When Fe2O(AsO4) (P21/c, No. 14) is calculated with r2SCAN+U, the bulk modulus B0 is 90 GPa.

When Ti2Mn3CoGa2 (Pn-3m, No. 224) is calculated with r2SCAN, the calculated density is 7.02 g/cc, the formation energy with respect to competing phases is 68 meV/atom, the cohesive energy per atom is 3.98 eV per atom and the electronic DOS g(EF) is 0.55 per eV per atom.

We ran r2SCAN+rVV10 on CuTiSbS4 (P4122) and found that its magnetic moment per atom is 0.00 Bohr magnetons per atom.

When Co6PdPt (Fm-3m, No. 225) is calculated with r2SCAN, the bulk modulus B0 is 204 GPa.

When a (210)-oriented MoSi surface (Pm-3m, No. 221) is calculated with r2SCAN, the E_surf is 1.52 J/m².

When Sr3Tm2Si5 (P21/m) is calculated with r2SCAN, the E_f is -0.61 eV per atom.

When La2Rh3C2 (P2/m) is calculated with r2SCAN, the calculated density is 8.09 g/cc, the formation energy with respect to competing phases is 151 meV/atom, the cohesive energy per atom is 6.05 eV per atom and the electronic DOS g(EF) is 0.37 per eV per atom.

When Cr3Mn2 (I4/mmm, No. 139) is calculated with r2SCAN+rVV10, the site magnetic moment (max.) is 3.62 μB, the saturation magnetisation μ_0M_s is 0.00 T and the abs(P(EF)) is 0.00 %.

In experiments on CuSbSe2 (Pnma), the formation enthalpy is -98.49 kJ/mol (powder, 298 K, EMF). When copper antimony diselenide (Pm, No. 6) is calculated with r2SCAN+rVV10, the E_f is -0.17 eV per atom.

When CaSiAs2S6 (Cm) is calculated with r2SCAN, the magnetic moment per atom is 0.00 Bohr magnetons per atom.

We ran PBEsol on a (001)-oriented Ca5PtSi2 surface (I4/mcm, No. 140) and found that its E_surf is 0.76 J/m².

When MgCo8Ru3 (P-3m1, No. 164) is calculated with PBEsol, the mean atomic volume is 11.7 Å3/atom.

We ran r2SCAN on a (10-12)-oriented Zr2Mn3Ge surface (P63/mmc, No. 194) and found that its E_vac − EF is 3.35 eV.

We ran r2SCAN on Fe8NiPt7 (P4/mmm, No. 123) and found that its bulk modulus B0 is 215 GPa.

We ran r2SCAN on Zn3WO5 (P3, No. 143) and found that its calculated density is 7.05 g/cc, its formation energy with respect to competing phases is 116 meV/atom and its cohesive energy per atom is 4.64 eV per atom.

We ran r2SCAN on ScZrMnB6 (Pbam) and found that its bulk modulus B0 is 239 GPa.

When Ca2BN2H (Pnma, No. 62) is calculated with r2SCAN, the magnetic moment per atom is 0.00 Bohr magnetons per atom.

When K2Na4Co2O5 (P42/mnm) is measured, the volume is 15.95 Å³/atom (diffraction). When K2Na4Co2O5 (P42/mnm, No. 136) is calculated with r2SCAN+U, the mean atomic volume is 15.7 Å3/atom.

We ran r2SCAN+U on IrMoO6 (R-3, No. 148) and found that its calculated E_gap is 0.00 eV.

When Al(NO3)2F (P21/c, No. 14) is calculated with r2SCAN+rVV10, the magnetic moment per atom is 0.00 Bohr magnetons per atom.

When Mg2V3S5 (C2/m, No. 12) is calculated with r2SCAN, the E_f is -1.42 eV per atom.

We ran the learned potential PET-MAD, at its own relaxed structure and not DFT's on BaMo2O6 (P2/m, No. 10) and found that its equilibrium volume predicted by a machine-learned interatomic potential is 14.26 Å3/atom, its MLFF-predicted E_form after MLFF relaxation is -2.391 eV per atom and its machine-learned force field energy above the hull of competing phases at MLFF-optimised geometries is 157 meV/atom.

When InAlSe2S (Cmc21, No. 36) is calculated with r2SCAN+rVV10, the mean atomic volume is 24.6 Å3/atom.

We ran r2SCAN+U on Ba2NiIrO6 (Fm-3m, No. 225) and found that its mean atomic volume is 13.1 Å3/atom.

In experiments on Y2Cu2O5 (Pna21), the volume is 13.07 Å³/atom (diffraction). We ran HSE06 on Y2Cu2O5 (I41/amd, No. 141) and found that its mean atomic volume is 13.4 Å3/atom.

We ran r2SCAN on Pr2Cd6O8(O2) (P-1, No. 2) and found that its E_f is -1.73 eV per atom.

When Rh(NO2)3 (R3, No. 146) (compare: elements) is calculated with LDA, the volume V calculated within the local density approximation (LDA) is 10.87 Å3/atom and the LDA-calculated formation enthalpy ΔHf at 0 K is -0.720 eV per atom.

We ran r2SCAN+rVV10 on Co2Al2S5 (R3m, No. 160) and found that its calculated E_gap is 0.59 eV.

When a (100)-oriented LiAlSnSe4 surface (I-4, No. 82) is calculated with r2SCAN, the E_surf is 0.55 J/m².

When ZnScNb2N5 (Cmcm, No. 63) is calculated with r2SCAN, the mean atomic volume is 11.0 Å3/atom.

When Co3Ni4B3 (P63mc) is calculated with r2SCAN, the bulk modulus B0 is 228 GPa.

We ran r2SCAN+U+rVV10 on Mn3Si6O16 (P-1) and found that its site magnetic moment (max.) is 4.18 μB, its saturation magnetisation μ_0M_s is 0.00 T and its energy gain of the FM state over the most stable alternative spin configuration is -41 meV per magnetic atom.